DFT results

DFT-HSE06 run on zircon-type ScVO4 (I41/amd), at 4 GPa (remark: without LO-TO splitting) finished: highest optical phonon frequency at Γ = 984 cm⁻¹; vs observed: ScVO4 (I41/amd) at ambient pressure: highest zone-centre phonon 914.2 cm⁻¹ (powder, Raman)
PET-OMat-S (machine-learned potential) run on Ga2AlBAs4 (P3m1) (remark: without LO-TO splitting) finished: highest optical phonon frequency at Γ = 587 cm⁻¹
PET-OMat-S (machine-learned potential) run on rhombohedral SrNiLiGa (R3m) (remark: without LO-TO splitting) finished: highest optical phonon frequency at Γ = 400 cm⁻¹
PET-OMat-S (machine-learned potential) run on rhombohedral Eu3MgSe2Te2 (R3m) (remark: without LO-TO splitting) finished: highest optical phonon frequency at Γ = 211 cm⁻¹
SevenNet-0 (machine-learned potential) run on HfTi2PtS8 (C2/m) (remark: without LO-TO splitting) finished: highest optical phonon frequency at Γ = 315 cm⁻¹
DFT-r2SCAN run on trigonal CdZn5O6 (P3m1) (remark: without LO-TO splitting) finished: highest optical phonon frequency at Γ = 579 cm⁻¹
SevenNet-l3i5 (machine-learned potential) run on Ti2InS (R3m) (remark: without LO-TO splitting) finished: highest optical phonon frequency at Γ = 384 cm⁻¹
DFT-r2SCAN run on Ca3AuN (Pm-3m), +1.2% uniaxial strain along [001] (remark: without LO-TO splitting) finished: highest optical phonon frequency at Γ = 339 cm⁻¹
DFT-PBEsol run on rhombohedral SrAg2Ga (R-3m), -0.8% uniaxial strain along [1-100] (remark: without LO-TO splitting) finished: highest optical phonon frequency at Γ = 178 cm⁻¹
DFT-r2SCAN run on tetragonal ordered Zr0.5Ti0.5PtSi (P-4m2), -1.6% biaxial strain in the (100) plane (remark: without LO-TO splitting) finished: highest optical phonon frequency at Γ = 372 cm⁻¹
CHGNet 0.3.0 (machine-learned potential) run on monoclinic ordered LaAl0.25Ga0.75 (Cm), +1% biaxial strain in the (001) plane (remark: doubtful: it relaxed to a cell whose proportions differ from the given one's by over 8%; without LO-TO splitting) finished: highest optical phonon frequency at Γ = 164 cm⁻¹
HSE12s run on tetragonal LaRuSi3 (I4mm) (remark: without LO-TO splitting) finished: highest optical phonon frequency at Γ = 392 cm⁻¹
DFT-PBEsol run on orthorhombic Cu2GeS2Te (Imm2) (remark: without LO-TO splitting) finished: highest optical phonon frequency at Γ = 362 cm⁻¹
HISS run on rhombohedral ordered Sr2AsBr0.5I0.5 (R-3m) (remark: without LO-TO splitting) finished: highest optical phonon frequency at Γ = 191 cm⁻¹
BEEF-vdW run on cubic YNbO4 (F-43m) (remark: without LO-TO splitting) finished: highest optical phonon frequency at Γ = 923 cm⁻¹; vs observed: YNbO4 (M fergusonite (monoclinic), C2/c): highest zone-centre phonon 815 cm⁻¹ (powder, Raman-active modes only, Raman spectroscopy)
DFT-PBEsol run on Si2ZrTiO8 (Imm2) (remark: without LO-TO splitting) finished: highest optical phonon frequency at Γ = 883 cm⁻¹
PET-OMat-S (machine-learned potential) run on rhombohedral ordered CdS0.75Se0.125Te0.125 (R3m) (remark: without LO-TO splitting) finished: highest optical phonon frequency at Γ = 279 cm⁻¹
PET-OMAD-S+D3(BJ) (machine-learned potential) run on chalcopyrite ZnGeAs2 (remark: without LO-TO splitting) finished: highest optical phonon frequency at Γ = 277 cm⁻¹; vs observed: highest zone-centre phonon 276 cm⁻¹ (room-temperature micro-Raman)
DFT-HSE06 run on BaCa2Br6 (P-31m), +2.4% uniaxial strain along [0001], other dimensions held (remark: without LO-TO splitting) finished: highest optical phonon frequency at Γ = 202 cm⁻¹
DFT-PBEsol run on trigonal ordered Cd0.25Hg0.25Zn0.5Te (P3m1) (remark: without LO-TO splitting) finished: highest optical phonon frequency at Γ = 183 cm⁻¹
DFT-r2SCAN run on orthorhombic ordered In0.75Al0.25As0.5P0.5 (Fmm2) (remark: without LO-TO splitting) finished: highest optical phonon frequency at Γ = 395 cm⁻¹
DFT-HSE06 run on rhombohedral ordered TiGa0.5Al1.5 (R-3m) (remark: without LO-TO splitting) finished: highest optical phonon frequency at Γ = 547 cm⁻¹
HISS run on Ti3AuN (Pm-3m), +1% biaxial strain in the (001) plane (remark: doubtful: the cells may be in different spin or electronic states, so their differences needn't come from the stated change; without LO-TO splitting) finished: highest optical phonon frequency at Γ = 703 cm⁻¹
DFT-HSE06 run on tetragonal ScGeSb (P4/nmm) (remark: without LO-TO splitting) finished: highest optical phonon frequency at Γ = 222 cm⁻¹
DFT-HSE06 run on Ti2AlN (P63/mmc), +1% biaxial strain in the (0001) plane (remark: without LO-TO splitting) finished: highest optical phonon frequency at Γ = 602 cm⁻¹
PET-MAD-S 1.6 (machine-learned potential) run on NaIF (I4/mmm) (remark: without LO-TO splitting) finished: highest optical phonon frequency at Γ = 343 cm⁻¹
DFT-PBEsol run on MgPbGeO4 (Pmc21), on the lattice of CdPbGeO4 (remark: without LO-TO splitting) finished: highest optical phonon frequency at Γ = 502 cm⁻¹
DFT-HSE06 run on tetragonal Sc3LiAl2 (P4/mmm) (remark: without LO-TO splitting) finished: highest optical phonon frequency at Γ = 349 cm⁻¹
CHGNet 0.3.0 (machine-learned potential) run on KSmSe2 (R-3m), at 1 GPa (remark: without LO-TO splitting) finished: highest optical phonon frequency at Γ = 144 cm⁻¹
DFT-PBEsol run on triclinic Cd2MgZn3O6 (P1) (remark: without LO-TO splitting) finished: highest optical phonon frequency at Γ = 539 cm⁻¹
DFT-PBEsol run on tetragonal VAu (P4/nmm) (remark: without LO-TO splitting) finished: highest optical phonon frequency at Γ = 223 cm⁻¹
DFT-PBEsol run on ScSbO3 (C2/m) (remark: without LO-TO splitting) finished: highest optical phonon frequency at Γ = 566 cm⁻¹